formula	space group	system	theory	remark	result	experiment
CuGaCr$_{4}$S$_{8}$	F$\bar{4}$3m, No. 216	-	SOGGA11	not the ground state	largest on-site spin moment 2.821 μ_B	ordered moment 2.47 μB (for Cr, 2 K, powder neutron diffraction)
RhPt$_{2}$	I4/mmm, No. 139	point defect $\mathrm{H_{i}}^{0}$, periodic cell with 27 atoms	DFT (PBEsol)	-	N(E) within ~0.4 eV of E$_{F}$ 1.520 states/eV per atom	-
Mn$_{2}$Fe$_{3}$Pd	C2/m, No. 12	-	DFT (PBEsol)	doubtful	K$_{0}$ 177 GPa	-
BaSr$_{3}$Pd	I4mm, No. 107	point defect $\mathrm{Ba_{i}}^{0}$, periodic cell with 25 atoms	HISS	-	N(E) within ~0.4 eV of E$_{F}$ 0.720 states/eV per atom	-
AuAg$_{8}$In$_{3}$	P3m1, No. 156	-	DFT (PBEsol)	doubtful	N(E) within ~0.4 eV of E$_{F}$ 0.244 states/eV per atom	-
SrCuBi	P$\bar{6}$m2, No. 187	(11$\bar{2}$0) facet, film 4.5 angstroms in thickness	DFT (PBEsol)	-	CBM depth below vacuum 2.95 eV	-
NaNiSO$_{4}$F	C2/c, No. 15	-	DFT (r2SCAN)	not the ground state	theoretical largest E$_{g}$ near the Fermi energy 2.770 eV; theoretical energy gap between occupied and unoccupied states 2.770 eV	-
AuAlClBr$_{3}$	P1, No. 1	freestanding sheet, 2L	r2SCAN+D4	doubtful	E$_{vac}$ − E$_{VBM}$ 6.87 eV	-
RuCuO$_{4}$	P2$_{1}$/c, No. 14	(010) facet, film 8.7 angstroms in thickness	MS-PBEl	-	N(E) within ~0.2 eV of E$_{F}$ 0.520 states/eV per atom	-
Y$_{2}$TiMnGa$_{2}$B	Cm, No. 8	-	DFT (PBEsol)	-	net spin moment 0.16 μB per atom	-
CaMgIn	P4/nmm	(100) surface, 4.4 Å film	BEEF-vdW	-	electron work function 3.46 eV	-
TcP$_{3}$	Pnma, No. 62	(010) facet, film 7.7 angstroms in thickness	DFT (PBEsol)	-	electron work function 4.69 eV	-
MnGa2O4	C2/m	(010) surface, 7.5 Å film	vdW-DF-cx	not the ground state	net spin moment 0.71 μB per atom	-
Cr2Pd2C	-	(10-11) film, about 7 Å thick (on the ordered crystal's own axes)	DFT (PBEsol)	doubtful	N(E) within ~0.2 eV of E$_{F}$ 1.003 states/eV per atom; spin polarization P close to the Fermi level 12.40 %; largest on-site spin moment 1.665 μ_B	-
NbGe	P2$_{1}$3, No. 198	(001) facet, film 7.6 angstroms in thickness	PET-OMAD-S (machine-learned potential)	-	surface energy σ 1.92 J/m2	-
PtCoO2	R-3m	Si substituting for Co, 1 in 7	hybrid DFT (HSE06)	-	N(E) within ~0.4 eV of E$_{F}$ 0.265 states/eV per atom	-
Al$_{5}$P$_{2}$Sb$_{3}$	Imm2, No. 44	point defect $\mathrm{H_{i}}^{0}$, 30-atom simulation cell, with respect to the elemental phases	r2SCAN+D4	doubtful: it includes the strain energy of another functional's geometry	formation energy 1.38 eV	-
Zn$_{10}$STe$_{9}$	P1, No. 1	point defect $\mathrm{Va_{Te}}^{0}$ (site 5 of 9), 40-atom simulation cell, with respect to the elemental phases	hybrid DFT (HSE06)	-	formation energy 3.20 eV	-
BaS2O	Aea2	-	hybrid DFT (HSE06)	-	theoretical E$_{gap}$ 2.45 eV	-
Sr$_{2}$AuAl$_{7}$	P4mm, No. 99	point defect $\mathrm{Au_{i}}^{0}$, periodic cell with 40 atoms	DFT (PBEsol)	-	N(E) within ~0.4 eV of E$_{F}$ 0.317 states/eV per atom	-
half-Heusler TiPtGe	F$\bar{4}$3m, No. 216	substitutional vanadium impurity at the germanium site, x_V = 25%	DFT (PBEsol)	-	largest on-site spin moment 1.086 μ_B	-
Sc$_{8}$As$_{3}$SeS$_{4}$	R$\bar{3}$m, No. 166	point defect $\mathrm{P_{As}}$, sublattice concentration 1/6	DFT (PBEsol)	-	energy of substitution -0.41 eV	-
Ba$_{2}$Au	I4/mmm, No. 139	point defect $\mathrm{Ca_{Ba}}$, sublattice concentration 1/18	DFT (r2SCAN)	-	N(E) within ~0.4 eV of E$_{F}$ 0.874 states/eV per atom	-
NiAu2	C2/m	(001) surface, 13.4 Å film	DFT (PBEsol)	-	surface energy σ 1.26 J/m2	-